Simulation summary

Crystal & Space group & Theory & Remark & Calculated energy band gap [eV] & experimental value \\
\hline
CdSO₄ & Cmcm, No. 63 & DFT-HSE06 & - & 4.99 & - \\
CaY4Sb4Te & P63mc & DFT-r2SCAN & - & 0.00 & - \\
Sm₂NiSiF₂ & P6₃/mmc & DFT-r2SCAN & 4f levels left out & 0.00 & - \\
delafossite AgScO2 & R-3m & DD-r²SCANH with spin-orbit coupling & - & 3.99 & optical gap 3.8 eV (powder, diffuse reflectance) \\
TaTe$_2$I$_2$ & C2/m & DFT-HSE06 & - & 0.00 & - \\
Rb$_2$NaLiSr$_4$I$_{12}$ & C2/m & DFT-HSE06 & - & 4.97 & - \\
Ti8TaSi15O47N & P1 & DFT-PBEsol & - & 3.03 & - \\
LiVO3 & R-3 & r²SCAN+U & - & 3.00 & LiVO3 (C2/c): band gap 3.1 eV (powder, 295 K, diffuse reflectance) \\
CrSn$_2$O$_4$(PO$_4$)$_2$ & P2$_1$/c & DFT-HSE06 & - & 3.62 & - \\
(H$_2$S)$_2$(As$_4$S$_4$) & P-1 & r²SCAN+rVV10 & - & 2.26 & - \\
Cd$_7$Sb$_2$Te$_4$ & C2/c & r²SCAN+rVV10 & - & 0.63 & - \\
Sr$_2$HgGe$_3$(PO$_4$)$_6$ & C2/m & r²SCANh & - & 3.78 & - \\
Hf$_9$Si$_8$N$_{16}$ & P6$_3$/mcm & DFT-r2SCAN & - & 0.00 & - \\
Zn$_4$PSeSBr & I-4 & DFT-r2SCAN & - & 2.17 & - \\
Ba$_3$SrIn$_2$Ta$_2$O$_{12}$ & Pn-3m & DFT-HSE06 & - & 5.93 & - \\
Sn(SO$_4$)$_2$ & Pc & DFT-HSE06 & - & 4.64 & - \\